Computed values

- chalcopyrite As2BeSi, gap: HSE06, wavelength: 589, thickness: 500: r2SCAN+rVV10 with independent particles and HSE06's gap high-frequency dielectric constant ε∞ in the independent-particle approximation 9.34
- BiCaRb (space group No. 129): r2SCAN mean atomic volume 43.0 Å^3/atom
- BeSiN2 (space group P2/m): PBE density 3.52 g/cc, decomposition energy (negative if stable) 411 meV per atom, cohesive energy Ec 5.50 eV/atom; vs experiment: BeSiN2 (wurtzite, P63mc): density 3.24 g/cm³ (calculated from lattice parameters, X-ray)
- PdSe5Si2 (space group No. 6): optB86b-vdW density 4.69 g/cc, decomposition energy (negative if stable) 68 meV per atom
- CsCuLa2Se6 (space group No. 15), compare: mixture: LDA against the same mixture ΔE_LDA vs. competing-phase mixture 33 meV per atom
- HfK2MgSe4 (space group No. 10): HSE06 calculated min. direct gap 1.79 eV
- CsPaS3 (space group No. 194): r2SCAN E_form -1.84 eV/atom
- AuN2SiTm6 (space group No. 155): r2SCAN (remark: 4f moments left out) magnetic moment per atom 0.00 μB per atom
- KVCl3 (space group P-1): r2SCAN+U density 2.56 g/cc, decomposition energy (negative if stable) -13 meV per atom
- Cl7CsCu2K2 (space group No. 63): r2SCAN+rVV10 E_form -1.58 eV/atom
- scandium oxybromide (space group No. 59): rev-vdW-DF2 magnetic moment per atom 0.00 μB per atom
- Cs3As2Cl9 (space group R3m): r2SCAN+rVV10 density 3.51 g/cc, decomposition energy (negative if stable) 10 meV per atom, cohesive energy Ec 3.04 eV/atom
- Cl16Ti6Y (space group No. 10): r2SCAN+rVV10 E_form -2.02 eV/atom
- copper(I) hexafluoroantimonate (space group No. 148): r2SCAN+rVV10 mean atomic volume 13.4 Å^3/atom
- CdCl2-type CdBr2 (space group R-3m): HSE06 calculated min. direct gap 4.13 eV; vs experiment: optical gap 4.96 eV (lowest exciton absorption band)
- Zn2Zr (space group No. 191): r2SCAN mean atomic volume 17.0 Å^3/atom; vs experiment: Zn2Zr (Fd-3m): volume 16.86 Å³/atom (diffraction)
- Li2BaTe2 (space group Pnma): r2SCAN+rVV10 density 4.68 g/cc, decomposition energy (negative if stable) 17 meV per atom, cohesive energy Ec 3.63 eV/atom
- V2NH (space group I41/amd): r2SCAN K0 262 GPa
- CaO6Sr2W (space group No. 160): r2SCAN mean atomic volume 14.2 Å^3/atom; vs experiment: CaO6Sr2W (P21/c): volume 13.84 Å³/atom (293 K, diffraction)
- LiVCl3 (space group P-3m1): PBE mean atomic volume 31.8 Å^3/atom
- AgAu3 (space group No. 59): r2SCAN density 16.58 g/cc, cohesive energy Ec 3.33 eV/atom, N(EF) 0.274 per eV per atom
- KLiMn2O4 (space group No. 71): r2SCAN+U+rVV10 E_form -1.95 eV/atom
- Co3KTe3 (space group No. 12): r2SCAN+rVV10 calculated bandgap energy 0.41 eV
- Li2O5V3 (space group No. 12): r2SCAN+U maximum on-site magnetic moment 1.77 Bohr magnetons, μ0M 0.00 T, E(lowest non-FM order) − E(FM) -106 meV per magnetic atom